Simulation summary

PET-OMat-S (machine-learned potential) gives Ag$_{2}$LaSi$_{2}$ in I4/mmm a volume of 20 Å³/atom. As measured, it has a volume of 19.63 Å³/atom (diffraction).
rVV10 predicts that α-KrF$_{2}$ has a volume of 18 Å³/atom.
r²SCAN predicts that Al$_{4}$NiCoIr$_{2}$ in P4mm has a volume of 13 Å³/atom.
BEEF-vdW gives rock-salt InN a volume of 13 Å³/atom. In the lab, InN (P63mc) shows a volume of 15.39 Å³/atom (diffraction).
HSE06 predicts that Al$_{2}$In$_{2}$ScN$_{5}$ in R3m has a volume of 13 Å³/atom.
vdW-DF3-opt1 predicts that Ti2MoGa2 in P4/mbm has a volume of 15 Å³/atom.
HSE06 predicts that Sn$_{3}$Pd$_{2}$Cu$_{6}$Sb in Pmm2 has a volume of 18 Å³/atom.
PBEsol gives Li$_{2}$SiWO$_{6}$ in R3 a volume of 10 Å³/atom.
PET-MAD-S 1.6 (machine-learned potential) predicts that Ru$_{2}$MoZr$_{3}$Si$_{3}$ in Amm2 (-1% uniaxial strain along [001]) has a volume of 16 Å³/atom.
HSE06 predicts that Zn$_{2}$Co$_{2}$AgAu$_{2}$ in C2/m (remark: doubtful: it relaxed to a cell whose proportions differ from the given one's by over 8%) has a volume of 15 Å³/atom.
PET-OMat-S (machine-learned potential) gives AlAg$_{3}$S$_{4}$ in Amm2 a volume of 22 Å³/atom.
rVV10 gives Fe$_{4}$CrV$_{5}$ in P4/mmm a volume of 12 Å³/atom.
PBEsol gives C40 VSi$_{2}$ (-2% uniaxial strain along [0001]) a volume of 12 Å³/atom. Experiment gives unstrained VSi2 (P6422) a volume of 12.82 Å³/atom (diffraction).
PBEsol gives LiMnPO5 in P-1 a volume of 10 Å³/atom.
HSE06 gives Rb2Si2Se5 in C2/c (-1.2% biaxial strain in the (001) plane) a volume of 34 Å³/atom.
optPBE-vdW predicts that Au2CoSn in F-43m has a volume of 18 Å³/atom.
HSE06 predicts that ordered LuSe$_{0.8}$S$_{0.2}$ in I4/mmm has a volume of 22 Å³/atom.
MS-PBEl gives Co$_{2}$RbSe$_{2}$ in I4/mmm (remark: doubtful: it relaxed to a cell whose proportions differ from the given one's by over 8%) a volume of 23 Å³/atom.
r²SCAN gives ScZr5 in Cm (at 1 GPa) a volume of 23 Å³/atom.
PET-OMAD-S (machine-learned potential) predicts that Fe2CoAl2Ga2 in Fmmm (-1.5% biaxial strain in the (001) plane) has a volume of 12 Å³/atom.
PET-OMAD-S (machine-learned potential) predicts that Bi$_{10}$NbTiLa$_{6}$ in P-31m (-1% biaxial strain in the (0001) plane) has a volume of 28 Å³/atom.
LDA gives C$_{10}$H$_{10}$Br$_{6}$IN$_{2}$P in C2/m (at 2 GPa) a volume of 13 Å³/atom.
vdW-DF-cx predicts that TaP in I41md (+1.5% biaxial strain in the (100) plane) has a volume of 16 Å³/atom.
r²SCAN predicts that SrHOCl in P63mc has a volume of 19 Å³/atom.